{"compound": "rocksalt sodium hydride", "system": "(001) surface plane, 12.0 Å film", "method": "DFT-r2SCAN", "ionization potential (IP) [eV]": 4.4}
{"compound": "HfS2", "space_group": "I-42d", "system": "(110) surface, 7.8 Å film", "method": "DFT (LDA)", "remark": "doubtful: the cells may differ in a second way, such as a distortion that only some of them made, so their differences needn't come from the stated change", "ionization potential (IP) [eV]": 6.8}
{"compound": "YScInN3", "space_group": "P3m1", "system": "(11-20) surface plane, 5.0 Å film", "method": "revPBE", "ionization potential (IP) [eV]": 3.1}
{"compound": "monoclinic zirconium dioxide", "system": "(001) surface plane, 5.3 Å film", "method": "HSE06@PBE", "ionization potential (IP) [eV]": 8.3}
{"compound": "AlSb (aluminum antimonide)", "system": "(110) surface plane, 11.0 Å film", "method": "r²SCAN+D3(BJ)", "ionization potential (IP) [eV]": 5.1, "expt.": "ionisation energy = 5.22 eV ((110) face)"}
{"compound": "InGaZnO4", "space_group": "R3m", "system": "(11-20) surface, 8.2 Å film", "method": "DFT-HSE06", "ionization potential (IP) [eV]": 7.1}
{"compound": "Sb2Te3 (antimony(III) telluride)", "space_group": "R-3m", "system": "free-standing 2D crystal, 1 layer", "method": "DFT (LDA)", "ionization potential (IP) [eV]": 5.2}
{"compound": "wurtzite gallium phosphide", "system": "(11-20) surface plane, 7.8 Å film", "method": "DFT-PBE", "ionization potential (IP) [eV]": 5.5, "expt.": "GaP (F-43m): ionisation energy = 6.05 eV"}
{"compound": "argutite (germania)", "system": "(100) surface plane, 8.9 Å film", "method": "HSE06@PBE", "ionization potential (IP) [eV]": 9.8}
{"compound": "AlN (aluminum nitride)", "system": "(10-10) surface plane, 10.8 Å film", "method": "DFT-PBE", "ionization potential (IP) [eV]": 5.6, "expt.": "AlN (P63mc): ionisation energy = 9.5 eV (air-exposed epitaxial film, unchanged after sputter and anneal, synchrotron ARUPS)"}
{"compound": "YSc2In2N5", "space_group": "Imm2", "system": "(010) surface, 9.2 Å film", "method": "PW91", "ionization potential (IP) [eV]": 4.0}
{"compound": "BAs (boron arsenide)", "space_group": "P6_3/mmc", "system": "free-standing 2D crystal, 4 layers", "method": "rev-vdW-DF2", "ionization potential (IP) [eV]": 5.2}
{"compound": "GeSiO4", "space_group": "Pmn21", "system": "(100) surface, 8.3 Å film", "method": "DFT-PBE", "ionization potential (IP) [eV]": 6.8}
{"compound": "zincblende Si0.5Ge0.5", "space_group": "F-43m", "system": "(110) surface plane, 4.0 Å film, hydrogen-capped", "method": "DFT (LDA)", "ionization potential (IP) [eV]": 4.8}
{"compound": "Sb4Se3Te3", "space_group": "C2/m", "system": "(010) surface, 8.3 Å film", "method": "WC", "ionization potential (IP) [eV]": 4.7}
{"compound": "β-silicon nitride", "system": "(0001) surface plane, 5.8 Å film", "method": "vdW-DF-cx", "ionization potential (IP) [eV]": 6.1}
{"compound": "MgTe (magnesium telluride)", "space_group": "Fm-3m", "system": "(110) surface plane, 12.5 Å film", "method": "DFT-PBEsol", "ionization potential (IP) [eV]": 4.8}
{"compound": "3R-molybdenum ditelluride", "system": "free-standing 2D crystal, 2 layers", "method": "rev-vdW-DF2", "remark": "doubtful", "ionization potential (IP) [eV]": 5.0, "expt.": "MoTe2 (P63/mmc): ionisation energy = 4.9 eV ((0001) face, photoemission)"}
{"compound": "LiSbF2Br2", "space_group": "Pmn2_1", "system": "(100) surface plane, 5.9 Å film", "method": "DFT (LDA)", "ionization potential (IP) [eV]": 6.3}
{"compound": "C (carbon)", "space_group": "R-3", "system": "(10-11) surface plane, 7.1 Å film, hydrogen-capped", "method": "DFT-r2SCAN", "ionization potential (IP) [eV]": 4.3}
{"compound": "Bi3SbTe6", "space_group": "Pm", "system": "free-standing 2D crystal, 1 layer", "method": "revPBE+D3", "ionization potential (IP) [eV]": 4.9}
{"compound": "SiO2", "space_group": "Pna21", "system": "(010) surface, 14.2 Å film", "method": "DFT (LDA)", "ionization potential (IP) [eV]": 8.4, "expt.": "SiO2 (amorphous): ionisation energy = 9.4 eV"}
{"compound": "ordered In0.4Ga0.6As", "space_group": "Cm", "system": "(010) surface plane, 4.1 Å film", "method": "DFT-r2SCAN", "ionization potential (IP) [eV]": 5.4}
{"compound": "ordered Ge0.75Si0.25", "space_group": "P3m1", "system": "(11-20) surface plane, 8.0 Å film, hydrogen-capped", "method": "DFT-PBE", "ionization potential (IP) [eV]": 4.7}
{"compound": "In2SeS", "space_group": "R3m", "system": "sheet, 2 layers", "method": "DFT (LDA)", "remark": "doubtful", "ionization potential (IP) [eV]": 6.2}
{"compound": "ilmenite-type lithium niobate", "space_group": "R-3", "system": "(0001) surface plane, 13.9 Å film", "method": "DFT (LDA)", "ionization potential (IP) [eV]": 7.0}
{"compound": "tetragonal hafnia", "system": "(100) surface plane, 8.9 Å film", "method": "rev-vdW-DF2", "ionization potential (IP) [eV]": 5.4}
{"compound": "InSb (indium antimonide)", "system": "(110) surface plane, 6.9 Å film", "method": "rev-vdW-DF2", "ionization potential (IP) [eV]": 4.7, "expt.": "ionisation energy = 4.77 eV (single crystal, (110) face, 300 K, p-type, 5e14 cm-3, photoelectric emission)"}
{"compound": "monoclinic GaAlO3", "system": "(100) surface plane, 11.8 Å film", "method": "DFT-PBEsol", "ionization potential (IP) [eV]": 6.9}
{"compound": "LiBiSeTe", "space_group": "Pmn2_1", "system": "(100) surface plane, 8.9 Å film", "method": "HSE06@PBE", "ionization potential (IP) [eV]": 5.1}
{"compound": "AgNO2 (silver nitrite)", "space_group": "Imm2", "system": "free-standing 2D crystal, 2 layers", "method": "LAK", "ionization potential (IP) [eV]": 6.7}
{"compound": "thortveitite-type indium germanate", "system": "(110) surface plane, 5.3 Å film", "method": "optB88-vdW", "ionization potential (IP) [eV]": 7.7}